CsCu$_{2}$I$_{3}$ (space group No. 63) by r2SCAN meta-GGA => unit cell dimension a 11.43 Å, lattice parameter b 13.91 Å, length of lattice vector c 5.516 Å, ρ 4.854 g/cc, average nearest-neighbour interatomic distance 2.826 Å, shortest bond length from Cs to its first coordination sphere 3.859 Å [experimental value: a = 10.505, b = 13.147, c = 6.072 Å (diffraction, on the paper's own axes), density = 5.01 g/cm³ (single crystal)]
TaNbAsP (space group Imm2), at 7.5 GPa by DFT-LDA => V/N 16 Å3/atom
LiCa$_{2}$In (space group No. 225) by DFT (PBE) => DOS within ~0.2 eV of E$_{F}$ 0.560 states/eV per atom, average v$_{F}$ 3.534 10⁵ m/s
orthorhombic perovskite BTO by rSCAN => calculated band gap 2.8 eV [experimental value: BaTiO3 (P4mm): band gap = 3.3 eV (n-type)]
NbSTe (space group No. 160) by DFT-LDA => V/N 22 Å3/atom
Se2MoO9 (space group Cmmm) by rSCAN => calculated band gap 0.0 eV
B2 YZn by DFT (PBEsol) (remark: without LO-TO splitting) => highest Γ-point phonon frequency 148 1/cm
WTaC$_{2}$ (space group No. 123) by MACE-MPA-0 (machine-learned potential) => V/N 11 Å3/atom
hafnia (space group No. 137), (001) plane strained biaxially by +2% by HSE06@PBE => calculated band gap 6.2 eV [experimental value: unstrained HfO2 (phase not stated): band gap = 5.5 eV]
PdNi (space group No. 166), at the lattice parameters of CoNi by BLYP => DOS within ~0.2 eV of E$_{F}$ 1.312 states/eV per atom, average v$_{F}$ 3.552 10⁵ m/s, spin polarization near the Fermi level -68.15 %, largest atomic spin magnetic moment 0.708 μB
SrScCu10 (space group P6/mmm), +3% uniaxial strain along [0001] by PET-OMat-S (machine-learned potential) => V/N 15 Å3/atom
NaAgSe (space group P4/nmm), -0.75% biaxial strain in the (001) plane by HSE06 hybrid DFT => calculated band gap 1.1 eV